Simulation summary

Co2 Ni1 Zn1 (P4/mmm)
functional: PBEsol
density of states N(E) averaged over approximately EF ± 0.2 eV: 1.271 states/eV per atom
⟨vF⟩: 2.369 10⁵ m/s
spin polarization near EF: -70.42 %
largest atomic spin magnetic moment: 1.452 μ_B

Co6 Ga2 Mn3 Si1 (I4/mmm), +1% biaxial strain parallel to (001)
functional: PBE
density of states N(E) averaged over approximately EF ± 0.4 eV: 0.475 states/eV per atom
spin polarization near EF: 71.63 %
largest atomic spin magnetic moment: 2.743 μ_B

Ce1 Ni4 Pb1 (Cmmm)
functional: optB86b-vdW
remark: doubtful
density of states N(E) averaged over approximately EF ± 0.2 eV: 1.661 states/eV per atom

fluorite-type nickel disilicide
functional: PBE
density of states N(E) averaged over approximately EF ± 0.2 eV: 0.300 states/eV per atom
⟨vF⟩: 6.835 10⁵ m/s

CuMn2BiTe4 (Cm), +1.5% biaxial strain in the (010) plane
functional: PBE
unit cell dimension a: 15.32 Å
unit-cell edge length b: 4.442 Å
cell parameter along the c axis: 7.934 Å
ρ_calc: 5.559 g/cm³
mean NN distance: 2.721 Å
min. Bi–1NN distance: 3.006 Å

cubic perovskite cesium lead fluoride, +1% biaxial strain parallel to (001)
functional: WC
remark: without LO-TO splitting
highest phonon wavenumber at q = 0 (without LO–TO splitting): 204 cm^-1

MnFe2Ni9 (P-3m1), +0.75% biaxial strain in the (0001) plane
functional: PBEsol
magnetic moment: 1.19 μB/atom

N5 Ta4 (I4/m), -1% biaxial strain parallel to (110)
functional: PBE
density of states N(E) averaged over approximately EF ± 0.2 eV: 0.166 states/eV per atom

ordered GaP0.5Sb0.5 (P3m1)
functional: PBE
cell volume per atom: 25.3 Å3/atom

silica (Ima2), +1.5% strain along [100], no Poisson relaxation
functional: PBEsol
calculated lowest direct bandgap: 5.891 eV
observed: unstrained SiO2 (P42/mnm): optical gap 8.75 eV (single crystal, 290 K, optical absorption threshold)

Al1 Ba1 Si1 (P-6m2)
functional: PBEsol
cell volume per atom: 26.9 Å3/atom

tausonite (strontium titanate), under uniaxial strain of +0.8% in the [110] direction
functional: HSE06
calculated lowest direct bandgap: 3.573 eV
observed: unstrained SrTiO3 (perovskite, Pm-3m): smallest direct gap 3.75 eV (ellipsometry)

β-germanium nitride, -1.5% biaxial (0001) strain at constant perpendicular cell length
functional: PET-OMAD-S (machine-learned potential)
strain-induced change in total energy: 7.906 meV/atom
average in-plane normal stress (+ tensile, − compressive): -7.008 GPa

Ca1 Hf2 O6 Pb1 (P4/mmm)
functional: PBEsol
modulus of rigidity (Hill average): 83.73 GPa
VRH Young's modulus: 217.3 GPa
C11: 371.5 GPa
C12: 82.46 GPa
C13: 82.51 GPa

ZrMoN2 (P-3m1), P-3m1 order with 8% unlike pairs
functional: MS2
remark: doubtful: it includes the strain energy of another functional's geometry
energy per atom referenced to the P3m1 atomic arrangement: 15.39 meV/atom

Sc4 Se1 Te2 (R-3m)
functional: PBE
cell volume per atom: 24.6 Å3/atom

In4 S2 Se1 Te1 (Pm), -2.25% biaxial strain parallel to (001)
functional: PBEsol
strain-induced change in total energy: 4.856 meV/atom
average in-plane normal stress (+ tensile, − compressive): -1.369 GPa

Pb2TiHfO6 (P4mm)
functional: PBEsol
directionally averaged hole effective mass (harmonic mean): 0.504 m_0

N8 Nb3 Ti4 Zr1 (R3m), under uniaxial strain of +1% in the [0001] direction
functional: PET-OMAD-S (machine-learned potential)
strain-induced change in total energy: 0.908 meV/atom
uniaxial tensile stress (negative in compression): 2.802 GPa

W3MoO12 (P4), -2% biaxial strain in the (001) plane
functional: r²SCAN+rVV10
directionally averaged hole effective mass (harmonic mean): 1.122 m_0
strain-induced change in total energy: 7.620 meV/atom
average in-plane normal stress (+ tensile, − compressive): -4.883 GPa

calcium carbide-II
functional: PBE
cell volume per atom: 16.3 Å3/atom
observed: CaC2 (P-1): volume 16.32 Å³/atom (diffraction)

Cs2HgCl4 (P21), +1.6% biaxial strain in the (010) plane
functional: GLLB-SC
CBM effective mass: 0.97 m_0

Ge2SiN4 (R3m), +1.5% biaxial strain in the (11-20) plane
functional: PET-OMAD-S (machine-learned potential)
cell volume per atom: 9.6 Å3/atom

Ca3 O9 Sn1 Ti2 (Amm2)
functional: PBE
formation energy per atom: -2.80 eV/atom